Calculated properties

We ran r2SCAN on β-SrGeP2O8 and found that its a is 7.851 Å, its b is 5.091 Å, its lattice parameter c is 7.349 Å, its mass per unit volume is 3.971 g/cc, its average nearest-neighbor distance is 1.644 Å and its β angle of the conventional unit cell is 94.30 °.
When Ti2VSi2 [P4/mbm] (+1% uniaxial strain along [110]) is calculated with r2SCAN, the a is 6.475 Å, the lattice parameter c is 3.458 Å, the mass per unit volume is 4.647 g/cc, the average nearest-neighbor distance is 2.457 Å, the min. Ti–1NN distance is 2.502 Å and the maximum first-shell bond length around titanium is 2.627 Å.
We ran HSE06 on LiSb3O4Cl2 [Amm2] and found that its a is 5.282 Å, its b is 5.291 Å, its lattice parameter c is 11.83 Å, its mass per unit volume is 5.095 g/cc, its average nearest-neighbor distance is 2.313 Å and its min. Li–1NN distance is 2.063 Å.
We ran r2SCAN on LaYIrPd [F-43m] and found that its a is 7.079 Å, its mass per unit volume is 9.855 g/cc and its average nearest-neighbor distance is 3.065 Å.
We ran r2SCAN on monoclinic PbSi3C6 [#8] (at 10 GPa) and found that its a is 17.22 Å, its b is 2.822 Å, its lattice parameter c is 4.357 Å, its mass per unit volume is 5.894 g/cc, its average nearest-neighbor distance is 1.734 Å and its mean Pb-site bond distance (CN = 4) is 2.517 Å.
When Ti [P6/mmm] (-0.75% uniaxial strain along [0001]) is calculated with r2SCAN, the a is 4.574 Å, the lattice parameter c is 2.804 Å, the mass per unit volume is 4.695 g/cc, the average nearest-neighbor distance is 2.695 Å, the min. Ti–1NN distance is 2.641 Å and the maximum first-shell bond length around titanium is 2.990 Å. Measurements on unstrained Ti (P6/mmm) find a = 4.62, c = 2.829 Å (300 K, X-ray diffraction). Measurements on unstrained Ti (P63/mmc) find a density of 4540 kg/m³ (at STP).
When MgSc2Sn [P4/mmm] is calculated with r2SCAN, the a is 4.540 Å, the lattice parameter c is 4.315 Å, the mass per unit volume is 4.349 g/cc and the average nearest-neighbor distance is 3.132 Å.
We ran r2SCAN on Zr3MoRu2 [P4/mmm] and found that its a is 3.272 Å, its lattice parameter c is 9.936 Å, its mass per unit volume is 8.925 g/cc and its average nearest-neighbor distance is 2.837 Å.
We ran r2SCAN on orthorhombic V5Ni [#65] (at 1.5 GPa) and found that its a is 2.990 Å, its b is 12.13 Å, its lattice parameter c is 4.172 Å, its mass per unit volume is 6.877 g/cc, its average nearest-neighbor distance is 2.500 Å and its min. Ni–1NN distance is 2.500 Å.
We ran r2SCAN on Ra3SrO4 [Cmmm] and found that its a is 7.928 Å, its b is 11.18 Å, its lattice parameter c is 3.955 Å, its mass per unit volume is 7.859 g/cc and its average nearest-neighbor distance is 2.747 Å.
We ran r2SCAN on rhombohedral HfCoNiSi3 [#160] (at 4 GPa) and found that its a is 3.835 Å, its lattice parameter c is 19.94 Å, its mass per unit volume is 7.462 g/cc, its average nearest-neighbor distance is 2.328 Å, its min. Co–1NN distance is 2.312 Å and its maximum first-shell bond length around cobalt is 2.531 Å.
We ran r²SCAN+D3(BJ) on monoclinic TaPtSe3Te [#8] (-2.4% isotropic strain within the (100) plane) and found that its a is 14.24 Å, its b is 3.552 Å, its lattice parameter c is 6.006 Å, its mass per unit volume is 8.914 g/cc, its average nearest-neighbor distance is 2.537 Å and its min. Ta–1NN distance is 2.452 Å.
When BaHfAs2O8 [C2/m] is calculated with r2SCAN, the a is 8.607 Å, the b is 5.567 Å, the lattice parameter c is 7.973 Å, the mass per unit volume is 5.171 g/cc, the average nearest-neighbor distance is 1.800 Å and the β angle of the conventional unit cell is 93.60 °.
When As4SiS8 [F-43m] (at 1 GPa) is calculated with r2SCAN, the a is 10.42 Å, the mass per unit volume is 3.430 g/cc, the average nearest-neighbor distance is 2.306 Å, the min. S–1NN distance is 2.128 Å, the maximum first-shell bond length around sulfur is 2.417 Å and the dilatation ΔV/V is -2.099 %.
We ran r2SCAN on tetragonal TiPd2 [#139] and found that its a is 3.247 Å, its lattice parameter c is 8.668 Å, its mass per unit volume is 9.476 g/cc, its average nearest-neighbor distance is 2.670 Å, its min. Pd–1NN distance is 2.670 Å and its maximum first-shell bond length around palladium is 3.247 Å. Measurements on it find a = 3.24, c = 8.48 Å (MoSi2 type).
When WMoSe3Te [P3m1] is calculated with r²SCAN+D3(BJ), the a is 3.352 Å, the lattice parameter c is 26.68 Å, the mass per unit volume is 8.240 g/cc and the average nearest-neighbor distance is 2.576 Å.